{"compound": "O₇P₂V", "space_group": "P2₁", "system": "+2.4% biaxial strain in the (100) plane", "method": "DFT (PBE)", "unit-cell parameter a [Å]": 4.821, "b [Å]": 8.305, "lattice constant c [Å]": 7.050, "calculated density [g/cc]": 2.742, "mean nearest-neighbour (NN) spacing [Å]": 1.573, "minimum first-shell distance around P [Å]": 1.515, "measured": "O7P2V (P21): a = 4.772, b = 7.871, c = 6.862 Å (powder, diffraction, on the paper's own axes)"}
{"compound": "Al₃In₃Zr₂", "space_group": "P4̄m2", "system": "-1.5% uniaxial strain along [001]", "method": "DFT (PBE)", "unit-cell parameter a [Å]": 4.326, "lattice constant c [Å]": 8.506, "calculated density [g/cc]": 6.340, "mean nearest-neighbour (NN) spacing [Å]": 3.006, "minimum first-shell distance around Zr [Å]": 2.985, "maximum first-shell Zr–neighbour separation r_max [Å]": 3.083}
{"compound": "TlBiS2", "space_group": "R-3m", "system": "at 1.5 GPa", "method": "r2SCAN meta-GGA", "unit-cell parameter a [Å]": 4.084, "lattice constant c [Å]": 21.99, "calculated density [g/cc]": 7.487, "mean nearest-neighbour (NN) spacing [Å]": 2.912, "minimum first-shell distance around S [Å]": 2.831, "maximum first-shell S–neighbour separation r_max [Å]": 3.157, "measured": "TlBiS2 (R-3m) at ambient pressure: a = 4.104, c = 21.872 Å (295 K, diffraction)"}
{"compound": "Pt3Ge", "space_group": "C2/m", "system": "at 3 GPa", "method": "DFT (PBEsol)", "unit-cell parameter a [Å]": 7.776, "b [Å]": 7.772, "lattice constant c [Å]": 5.454, "calculated density [g/cc]": 18.42, "mean nearest-neighbour (NN) spacing [Å]": 2.487, "minimum first-shell distance around Ge [Å]": 2.440}